First-principles data

- AlInO3 (space group R3c, No. 161), -0.5% (10-10) biaxial strain: GW (G0W0 from PBEsol) computed smallest direct gap 3.868 eV
- ScLuSi2O7 (space group C2, No. 5), under uniaxial strain of -2.25% in the [100] direction: RPBE computed smallest direct gap 4.775 eV
- SnCdNa2S4 (space group I-42m, No. 121): PBEsol computed smallest direct gap 2.035 eV
- Ba2TiSnO6 (space group P4/mmm), +4.5% biaxial strain in the (001) plane: HSE06 computed smallest direct gap 2.717 eV
- Nb2TaN3 (space group R32, No. 155), -1% (0001) biaxial strain: PBE0 (remark: doubtful: the k-points may have missed a band edge, or a crossing of bands) computed smallest direct gap 0.648 eV
- ordered Sn0.125Ge0.125Si0.75 (space group P-42m, No. 111), at p = 0.5 GPa: GW (G0W0 from PBE) computed smallest direct gap 0.544 eV
- cubic lanthanum aluminium oxide, +1.5% (110) biaxial strain: HSE06@PBE computed smallest direct gap 5.150 eV [experimental value: unstrained LaAlO3 (R-3c): band gap = 5.6 eV (single crystal, optical measurement)]
- InAlS3 (space group R3c): HSE06@PBE computed smallest direct gap 2.432 eV
- Cs2GeCl3I3 (space group R3m, No. 160), +1.5% axial strain along [0001] at fixed cross-section: r2SCAN computed smallest direct gap 0.496 eV
- Mg3GeO4 (space group C2/m, No. 12): HSE06@PBE computed smallest direct gap 3.072 eV
- chalcopyrite CGSe: PBE+D3(BJ) computed smallest direct gap 0.169 eV [experimental value: band gap = 1.67 eV (chalcopyrite, direct)]
- ordered Ga0.5Al0.5As (space group P-4m2, No. 115): HSEsol computed smallest direct gap 1.920 eV
- Mg2Cd3Te5 (space group R3m): PBEsol computed smallest direct gap 1.110 eV [experimental value: Cd0.6Mg0.4Te (alloy, F-43m): band gap = 2.35 eV (film, 5 K)]
- bismuth tellurium chloride (space group P63mc, No. 186), +1.6% biaxial (0001) strain at constant perpendicular cell length: GW (G0W0 from LDA) computed smallest direct gap 1.712 eV [experimental value: BiTeCl (P63mc): band gap = 0.77 eV (an absorption edge that doping may raise slightly, at 5 K, by infrared transmission, on thin flakes)]
- ordered Sn0.5Ge0.5Te (space group Cm, No. 8), -1.5% biaxial (100) strain at constant perpendicular cell length: HSE06@PBE (remark: doubtful: the step to a band edge, which was taken from another method's bands, may not hold here) computed smallest direct gap 0.265 eV
- wurtzite ZnSe (space group P63mc): HSE06@PBE computed smallest direct gap 2.147 eV [experimental value: band gap = 2.8 eV (wurtzite, 300 K, direct)]